DFT results

| Crystal | Space group | System | Functional | Result | experiment |
|---|---|---|---|---|---|
| La2AgAu(111) | Fm-3m, cubic | - | PBE | surface energy σ 0.79 J m-2 | - |
| Er4Pt3(01-12) | R-3m, rhombohedral | - | r2SCAN | vacuum work function 2.96 eV | - |
| TbCo2Si2(001) | I4/mmm, tetragonal | nonmagnetic calculation | r2SCAN | surface energy σ 1.83 J m-2 | - |
| CuTe2I | P21/c, monoclinic | - | r2SCAN+rVV10 | V/N 31.4 Å3/atom | volume 30.99 Å³/atom (diffraction) |